How well do first-principles methods describe C6H6CuN2O4 (C2/c)?

Volume
- lab: 10.01 Å³/atom (295 K, diffraction)
- lab: 10.12 Å³/atom (295 K, diffraction)
- lab: 9.49 Å³/atom (20 K, diffraction)
- calculated, r2SCAN+rVV10: 9.48 Å³/atom